- cubic Laves phase HfFe₂, transition: Curie: PBE linear response, Monte Carlo Curie temperature by linear response 824 K; vs experimental value: Curie temperature 591 K (MgCu2 type)
- Ba₂SrSnN [R-3m]: DFT (LDA) net magnetic moment 0.0 μB/atom
- Na₅CoO₂(CO₃) [Pmm2]: DFT (r2SCAN) volume 15 Å³/atom
- MoTeS [Pnma]: r2SCAN+D4 net magnetic moment 0.0 μB/atom
- KBi₂Cl₇ [Cmmm]: r2SCAN+rVV10 net magnetic moment 0.0 μB/atom
- Mn5Se6 [R-3m]: hybrid DFT (HSE06) calculated band gap 0.0 eV
- P₂Se₂S [Cmc2₁]: vdW-DF3-opt2 net magnetic moment 0.0 μB/atom
- P₂NH₃I₄ [P1]: hybrid DFT (HSE06) calculated band gap 1.9 eV
- BaGeH₃ [C2]: hybrid DFT (HSE06) formation energy -0.3 eV/atom
- NaTh3PSe5 [Pmn21]: r2SCAN+rVV10 mass that the first step gives off as Se 3.4 %
- Lu₃Pt₅Al₆ [Immm]: DFT (r2SCAN) formation energy -1.2 eV/atom
- CsLaYCl₇ [Cmcm]: r2SCAN+rVV10 calculated band gap 4.2 eV
- Cs₂TeBr₆ [P-3m1]: DD-RSH-CAM with spin-orbit coupling calculated band gap 3.3 eV; vs experimental value: Cs2TeBr6 (Fm-3m): optical gap 1.9 eV (powder, absorption edge)
- KFeCr₄Se₈ [F-43m]: DFT (r2SCAN) net magnetic moment 0.5 μB/atom
- Rb₃Fe₄Cl₁₂ [R-3]: r2SCAN+U+rVV10 largest atomic moment 4.01 μB, magnetisation 0.00 T, lead of parallel spins over the best other order -107 meV per magnetic atom
- Zr2TiMo3 [R-3m]: DFT (PBE) volume 18 Å³/atom
- EuAcO3 [Pnma]: the free ion's multiplets free f ion's effective moment at 300 K 3.1 μB
- CoTeCl [P63/mmc]: hybrid DFT (HSE06) calculated band gap 2.0 eV
- Sr2Pd3O8 [R-3m]: DFT (PBE) calculated band gap 0.4 eV
- chalcopyrite-type ZnSiP₂: an optimally tuned hybrid (PBE-based, with a spin-orbit correction) calculated excess of the least direct gap over the band gap, by the optimally tuned hybrid 0.00 eV
- RbNaTe [P4/nmm]: DFT (r2SCAN) net magnetic moment 0.0 μB/atom
- Cs₂AgCl₄ [Cmce]: HSEsol net magnetic moment 0.0 μB/atom
- LiB₅S₂ [I422]: DFT (PBE) bulk modulus 115 GPa
- LaMgSn [Pnma]: DFT (r2SCAN) formation energy -0.7 eV/atom
- BiTeBr [P3m1]: vdW-DF-cx formation energy -0.5 eV/atom; vs experimental value: formation enthalpy -127.2 kJ/mol (298 K, from decomposition vapour pressure data)
- Cs₂Zn₃S₄ [C2/c]: hybrid DFT (HSE06) calculated least direct gap 3.24 eV, density 4.10 g/cm³, energy above competing phases 42 meV/atom; vs experimental value: Cs2Zn3S4 (Cs2Mn3S4 type, Ibam): density 4.22 g/cm³ (directly measured density)
- Mn3Pd4Pb [P4/mmm]: DFT (r2SCAN) density 10.36 g/cm³, energy above competing phases 82 meV/atom, cohesive energy 4.01 eV/atom, states at Fermi level 0.32 per eV per atom
- GdScIr₄ [F-43m]: DFT (r2SCAN) largest atomic moment 7.08 μB, magnetisation 0.79 T, size of the spin polarisation at Fermi level 0.0 %, lead of parallel spins over the best other order 9 meV per magnetic atom
- GdO(NO3) [Aem2]: r2SCAN+rVV10 largest atomic moment 6.84 μB, magnetisation 0.00 T, lead of parallel spins over the best other order -4 meV per magnetic atom
- Pd₂HgIn [Fm-3m]: DFT (r2SCAN) shear modulus 22 GPa, Young's modulus 62 GPa
- NaHI₂ [R-3m]: DFT (PBE) density 3.08 g/cm³, energy above competing phases 29 meV/atom, cohesive energy 2.11 eV/atom
- CsNa5S3 [P-3m1]: DFT (r2SCAN) volume 27 Å³/atom